DFT results

Task: estimate the PBEsol result for tetragonal NaLa6Pb [P4/mmm, No. 123].
Answer: shear modulus 12 GPa and E-modulus 33 GPa

Task: estimate the r2SCAN+rVV10 result for CaInSe2 [Fd-3m].
Answer: shear modulus 27 GPa and E-modulus 69 GPa

Task: estimate the r2SCAN+rVV10 result for SeO2 [P212121].
Answer: shear modulus 20 GPa and E-modulus 48 GPa

Q: What does r2SCAN give for orthorhombic Pd6PH3 [Pmma, No. 51]?
A: The shear modulus is 47 GPa and the E-modulus is 130 GPa.

Q: What does r2SCAN+rVV10 give for tetragonal SrPbSe2 [I4_1/amd, No. 141]?
A: The shear modulus is 28 GPa and the E-modulus is 71 GPa.

Q: What does r2SCAN give for Mg3Sb2 [P-3m1]?
A: The shear modulus is 19 GPa and the E-modulus is 51 GPa.
In the lab, it shows a shear modulus of 15.7 GPa (resonant ultrasound spectroscopy) and a Young's modulus of 41 GPa (approximate value).

Q: What does r2SCAN+rVV10 give for orthorhombic HfSnSe3 [Pnma, No. 62]?
A: The shear modulus is 18 GPa and the E-modulus is 44 GPa.

Q: What does r2SCAN give for triclinic AlCrP2O2N4 [P-1, No. 2]?
A: The shear modulus is 167 GPa and the E-modulus is 407 GPa.

Q: What does r2SCAN+U give for rhombohedral MgNiO2 [R-3m, No. 166]?
A: The shear modulus is 121 GPa and the E-modulus is 300 GPa.

Task: estimate the r2SCAN+rVV10 result for trigonal Pr2O2S [P-3m1, No. 164].
Answer: shear modulus 59 GPa and E-modulus 151 GPa

Task: estimate the r2SCAN result for Re5Al3 [P4/mmm].
Answer: shear modulus 108 GPa and E-modulus 284 GPa

Q: What does r2SCAN give for rhombohedral ordered Ga1.5Al0.5O3 [R-3, No. 148]?
A: The shear modulus is 115 GPa and the E-modulus is 296 GPa.

Task: estimate the r2SCAN result for Hf2B2N [R-3m].
Answer: shear modulus 217 GPa and E-modulus 511 GPa

Task: estimate the r2SCAN result for NbGaSi [I41/amd].
Answer: shear modulus 114 GPa and E-modulus 276 GPa

Q: What does r2SCAN+rVV10 give for monoclinic NdBN2 [P2_1, No. 4]?
A: The shear modulus is 63 GPa and the E-modulus is 162 GPa.

Q: What does r2SCAN+rVV10 give for triclinic Cs8Hf5O2H2F30 [P-1, No. 2]?
A: The shear modulus is 14 GPa and the E-modulus is 35 GPa.

Task: estimate the r2SCAN+rVV10 result for rhombohedral Pb4Bi3 [R-3, No. 148].
Answer: shear modulus 8 GPa and E-modulus 22 GPa

Task: estimate the PBEsol result for Y3SiSe2 [I4/mmm].
Answer: shear modulus 45 GPa and E-modulus 113 GPa

Task: estimate the r2SCAN result for monoclinic Ag2MgGeS4 [Pc, No. 7].
Answer: shear modulus 16 GPa and E-modulus 45 GPa

Task: estimate the r2SCAN+rVV10 result for tetragonal ScZrSb [I4/mmm, No. 139].
Answer: shear modulus 42 GPa and E-modulus 109 GPa

Task: estimate the r2SCAN result for tetragonal La3Y5Pd4 [P4/mmm, No. 123].
Answer: shear modulus 28 GPa and E-modulus 71 GPa

Task: estimate the r2SCAN result for Chevrel-phase LaMo6S8.
Answer: shear modulus 46 GPa and E-modulus 117 GPa

Task: estimate the r2SCAN result for tetragonal Sr4Sn3O10 [I4/mmm, No. 139].
Answer: shear modulus 87 GPa and E-modulus 218 GPa

Task: estimate the PBEsol result for rhombohedral AlO(OH) [R3m, No. 160].
Answer: shear modulus 74 GPa and E-modulus 187 GPa
As measured, AlO(OH) (Pmn21) has a shear modulus of 145.2 GPa (single crystal, Brillouin scattering).